DFT results

According to r2SCANh, In3B4N7 [Cm] (at 2 GPa) has a calculated minimum direct band gap of 3.395 eV.

According to HSE06@PBE, rhombohedral GaAlO3 [R3c] (under 5 GPa) has a calculated minimum direct band gap of 6.024 eV. In the lab, GaAlO3 (alloy, R-3c) shows a band gap of 6.45 eV (film, XPS energy-loss onset).

According to PBEsol, monoclinic Al2Ga2P3As [Pm] (uniaxial strain ∥ [100]: +0.8%) has a calculated minimum direct band gap of 1.320 eV.

At the HSE06@PBE level, orthorhombic W2TeO9 [Cmmm] (uniaxial ε_[100] = -3.6%, ε⊥ = 0) shows a calculated minimum direct band gap of 3.132 eV.

At the GW (G0W0 from PBE) level, rhombohedral Zr2Co2PSb [R3m] (under 4.5 GPa) shows a calculated minimum direct band gap of 1.387 eV.

According to PBE0@PBE, SiGe [Pmm2] has a calculated minimum direct band gap of 1.665 eV.

According to PBE, trigonal AlBN2 [P3m1] ((0001) in-plane biaxial strain of -1%) has a calculated minimum direct band gap of 4.821 eV.

At the LDA level, hexagonal Li3N [P6/mmm] (uniaxial strain ∥ [0001]: +1%) shows a calculated minimum direct band gap of 1.341 eV.